Formula, Symmetry, Method, Result, observed
CrB-type YSi, -, DFT (PBEsol), resistivity at 300 K of a square wire 8 nm wide 16.6 μΩ cm, -
LaPd2Si2, I4/mmm, DFT-LDA, energy of formation -1.0 eV per atom, -
TcOsB₂, P6̄m2, r2SCAN meta-GGA, energy of formation -0.3 eV per atom, -
ZnGa₂O₄, I4̄2d, r2SCAN meta-GGA, net moment 0.0 μB per atom, -
LiZnP, F-43m, r2SCAN+rVV10, volume 15 Å³ per atom, volume 16.08 Å³/atom (diffraction)
Th₂Mo₂C₃, C2/m, "PET-OMat, quasi-harmonic to first order, on a structure that the potential relaxed and DFT didn't", mean linear thermal expansion at 300 K by a learned potential 5.3 10⁻⁶/K; mean linear thermal expansion from 300 to 1000 K by a learned potential 6.2 10⁻⁶/K; mean Grüneisen parameter at 300 K by a learned potential 1.22; thermal pressure coefficient at 300 K by a learned potential 2.53 MPa/K, -
Cu₃Be₄As, Im3̄m, r2SCAN meta-GGA, net moment 0.0 μB per atom, -
CaNiGa₂, Cmcm, r2SCAN meta-GGA, density 5.51 g/cm³; cohesive energy 3.63 eV/atom; states at Fermi level 0.446 per eV per atom, -
Cs₂HgF₄, I4/mmm, r2SCAN meta-GGA, "electronic permittivity 2.55; lowest optical vibration at Γ 48 cm⁻¹; highest vibration at Γ, with the longitudinal shift 380 cm⁻¹", -
CaSiF₆, Fm3̄m, "HSE06, on the structure from r2SCAN", electronic permittivity in HSE06 1.75, -
Rb₄Sb₂O₅, C2/m, r2SCAN meta-GGA, density 4.20 g/cm³; cohesive energy 3.65 eV/atom, -
Bi₂ZnPdO₆, P2₁/c, DFT (PBEsol), net moment 0.0 μB per atom, -
Li₂ZnTeSe, R3m, r2SCAN meta-GGA, electronic permittivity by r2SCAN 5.36, -
Na2Li3Hg2Bi5, I4mm, r2SCAN+rVV10, volume 25 Å³ per atom, -
PdAg3, I4/mmm, DFT (PBEsol), logarithmic mean energy of the phonons that couple 13.4 meV; product of λ and the phonons' mean square energy 23 meV², -
BaPtSn₂Bi, I4mm, DFT-LDA, density 9.56 g/cm³; states at Fermi level 0.22 per eV per atom, -
Cs₆CdPb₈, R3̄, r2SCAN+rVV10, energy of formation -0.3 eV per atom, -
CoU₂S₅, C2/c, time-dependent r2SCAN, main peak of electron energy loss by TDDFT 20.8 eV, -
Ba₂PbTiO₆, Fm3̄m, r2SCAN meta-GGA, net moment 0.0 μB per atom, -
Be₅CN₂, I4̄m2, r2SCAN meta-GGA, volume 7 Å³ per atom, -
InSn₂Se₂Br, P3m1, r2SCAN+rVV10, energy of formation -0.5 eV per atom, -
Ti₂Pd₃Pt₃, P6₃/mmc, r2SCAN meta-GGA, "spin polarisation of the current, negative for the minority spin 0.0 %; lowest plasma frequency of any direction 1.35 eV; highest plasma frequency of any direction 1.64 eV; resistivity times mean free path 71.6 10⁻¹⁶ Ω m²; resistivity times mean free path, along the best axis 59.5 10⁻¹⁶ Ω m²; resistivity times mean free path, along the worst axis 120.8 10⁻¹⁶ Ω m²", -
GeSi₂N₄, Fd3̄m, time-dependent LDA, main peak of electron energy loss by TDDFT 24.9 eV, -
ScIr₃B, Pm3̄m, r2SCAN meta-GGA, resistivity at 300 K of a square wire 8 nm wide in r2SCAN 47.2 μΩ cm, -